First-principles data

r2SCAN+U predicts that brown phase BaNd2CuO5 (remark: 4f moments left out) has a spin magnetic moment of Cu of 0.63 Bohr magnetons.
Measurements on Nd2CuO4 (I4/mmm) find an ordered moment of 0.46 μB (for Cu, 80 K, neutron powder diffraction). DFT (LDA) predicts that T′-Nd2CuO4 (I4/mmm) (remark: 4f moments left out) has a spin magnetic moment of Cu of 0.00 Bohr magnetons.
In the lab, CuWO4 (P-1) shows an ordered moment of 0.67 μB (for Cu). DFT (LDA) predicts that triclinic copper tungstate has a spin magnetic moment of Cu of 0.49 Bohr magnetons.
When KCuF3 (I4/mcm) is measured, the ordered moment is 0.49 μB (for Cu, neutron diffraction). rev-vdW-DF2 gives perovskite potassium copper fluoride (I4/mcm, tetragonal) a spin magnetic moment of Cu of 0.58 Bohr magnetons.
DFT-PBEsol gives Ho-211 (BaHo2CuO5) (remark: 4f moments left out) a spin magnetic moment of Cu of 0.53 Bohr magnetons.
r2SCAN+D4 predicts that cesium tetrachlorocuprate (Cs2CuCl4) (Pnma, orthorhombic) has a spin magnetic moment of Cu of 0.58 Bohr magnetons.
In the lab, Cu4O3 (I41/amd) shows an ordered moment of 0.46 μB (single crystal, for Cu, single-crystal neutron diffraction). revPBE+D3 gives Cu4O3 (I41/amd, tetragonal) a spin magnetic moment of Cu of 0.43 Bohr magnetons.
DFT-PBE gives rubidium tetrachlorocuprate (Rb2CuCl4) (Cmce, orthorhombic) a spin magnetic moment of Cu of 0.52 Bohr magnetons.
r2SCAN0 gives BaCuB2O5 (C2, monoclinic) a spin magnetic moment of Cu of 0.79 Bohr magnetons.
RPBE gives CuCd(SeO3)2 (P21/c, monoclinic) (remark: it relaxed far from the starting structure) a spin magnetic moment of Cu of 0.59 Bohr magnetons.
r2SCAN+rVV10 predicts that Sr2CuO2Br2 (I4/mmm) has a spin magnetic moment of Cu of 0.50 Bohr magnetons.
HSE06+D3 gives Cu3CdTi4O12 (Im-3, cubic) a spin magnetic moment of Cu of 0.73 Bohr magnetons.
r2SCAN+rVV10 gives CaCuP2O7 (P21/c) a spin magnetic moment of Cu of 0.72 Bohr magnetons.
HSEsol gives Y-124 (Ba2YCu4O8) (Cmmm, orthorhombic) a spin magnetic moment of Cu of 0.67 Bohr magnetons.
revPBE predicts that orthorhombic copper germanate (Pmma, orthorhombic) (remark: it relaxed far from the starting structure) has a spin magnetic moment of Cu of 0.56 Bohr magnetons.
Experimentally, CuF2 (P21/c) has an ordered moment of 0.75 μB (for Cu, at 1.9 K, by neutron diffraction, on a powder). DFT-PBE predicts that monoclinic CuF2 (P21/c) has a spin magnetic moment of Cu of 0.63 Bohr magnetons.
HSE06+D3 predicts that inverse spinel copper ferrite (Imma, orthorhombic) (remark: D3 may have made this false) has a spin magnetic moment of Cu of 0.72 Bohr magnetons and a spin magnetic moment of Fe of 3.98 Bohr magnetons.
As measured, Cu2O(SO4) (C2/m) has an ordered moment of 0.86 μB (monoclinic dolerophanite, for Cu, 1.5 K, neutron powder diffraction). r2SCAN0 predicts that dolerophanite (copper oxysulfate) has a spin magnetic moment of Cu of 0.79 Bohr magnetons.
optB88-vdW predicts that CuHg(SeO3)2 (P21/c, monoclinic) has a spin magnetic moment of Cu of 0.58 Bohr magnetons.
In the lab, CuSO4 (Pnma) shows an ordered moment of 0.8 μB (CuSO4 type, for Cu, neutron diffraction). DFT-PBE gives copper(II) sulfate (CuSO4) (Pnma, orthorhombic) a spin magnetic moment of Cu of 0.57 Bohr magnetons.
Experimentally, CuCl2 (C2/m) has an ordered moment of 0.5 μB (monoclinic layered, for Cu, 2 K, neutron powder diffraction). DFT-r2SCAN gives tolbachite (copper(II) chloride) a spin magnetic moment of Cu of 0.57 Bohr magnetons.
DFT-PBEsol predicts that BiCu3O2(SeO3)2Cl (Pmmn) has a spin magnetic moment of Cu of 0.55 Bohr magnetons.
AM05 predicts that haydeeite (Cu3Mg(OH)6Cl2) has a spin magnetic moment of Cu of 0.59 Bohr magnetons.
r2SCAN+D4 gives Dy-211 (BaDy2CuO5) (remark: 4f moments left out) a spin magnetic moment of Cu of 0.63 Bohr magnetons.
optB86b-vdW predicts that CuSiO3·H2O (R-3) has a spin magnetic moment of Cu of 0.60 Bohr magnetons.
In experiments on Sr2CuO2Cl2 (I4/mmm), the ordered moment is 0.34 μB (for Cu, neutron scattering). HSEsol gives strontium copper oxychloride (Sr2CuO2Cl2) (I4/mmm, tetragonal) a spin magnetic moment of Cu of 0.66 Bohr magnetons.
Measurements on BaY2CuO5 (Pnma) find an ordered moment of 0.55 μB (orthorhombic Pnma, for Cu, neutron diffraction). r2SCAN+D3 gives green phase Y211 a spin magnetic moment of Cu of 0.63 Bohr magnetons.
r2SCAN+U predicts that BaSm2CuO5 (Pnma, orthorhombic) (remark: 4f moments left out) has a spin magnetic moment of Cu of 0.65 Bohr magnetons.
revPBE+D3 gives Y-123 (yttrium barium copper oxide) a spin magnetic moment of Cu of 0.00 Bohr magnetons.
AM05 gives copper aluminate (CuAl2O4) (Fd-3m, cubic) a spin magnetic moment of Cu of 0.61 Bohr magnetons.
PBE+D3 gives Tl-2212 (Tl-2212) a spin magnetic moment of Cu of 0.00 Bohr magnetons.
r2SCAN+D3 gives Ba2CuTeO6 (C2/m) a spin magnetic moment of Cu of 0.65 Bohr magnetons.